{"formula": "HfPt4S2Se8", "sg": "No. 164", "xc": "HSE06+D3(BJ)", "theoretical maximum gap around the Fermi energy [eV]": 0.550, "theoretical occupied-unoccupied gap [eV]": 0.550}
{"formula": "LiAg3Br4", "sg": "No. 121", "case": "neutral missing silver atom (site 2 of 2), 32-atom simulation cell", "xc": "WC", "theoretical maximum gap around the Fermi energy [eV]": 1.809, "theoretical occupied-unoccupied gap [eV]": 0.000}
{"formula": "Zn4SSe3", "sg": "Amm2", "xc": "DFT-HSE06", "theoretical maximum gap around the Fermi energy [eV]": 2.425, "theoretical occupied-unoccupied gap [eV]": 2.425}
{"formula": "Sn4Ge3Si9", "sg": "Pm", "case": "neutral Ge interstitial, 32-atom cell", "xc": "DFT-HSE06", "theoretical maximum gap around the Fermi energy [eV]": 0.474, "theoretical occupied-unoccupied gap [eV]": 0.000}
{"formula": "β-HgS", "sg": "F-43m", "case": "Ge substituting for Hg, 1 in 16", "xc": "r²SCANh", "theoretical maximum gap around the Fermi energy [eV]": 0.738, "theoretical occupied-unoccupied gap [eV]": 0.738, "experimental value": "HgS (F-43m): optical gap 0.54 eV (film, absorption edge from transmission and reflection)"}
{"formula": "FrScSe2", "sg": "No. 194", "case": "rubidium atom occupying a francium lattice site, on 1 of 8 sublattice sites", "xc": "DFT-r2SCAN", "theoretical maximum gap around the Fermi energy [eV]": 1.728, "theoretical occupied-unoccupied gap [eV]": 1.728}
{"formula": "Cd5Hg2Se7", "sg": "No. 1", "case": "neutral missing cadmium atom (site 2 of 5), 28-atom simulation cell", "xc": "DFT-HSE06", "theoretical maximum gap around the Fermi energy [eV]": 1.062, "theoretical occupied-unoccupied gap [eV]": 0.000}
{"formula": "SrV3O7", "sg": "Pmmn", "case": "Fe substituting for V (10-fold site), 8.33% Fe", "xc": "DFT-PBEsol", "remark": "doubtful: the moment doesn't fit the electron count, so bands are partly filled on this k-mesh", "theoretical maximum gap around the Fermi energy [eV]": 0.370, "theoretical occupied-unoccupied gap [eV]": 0.000}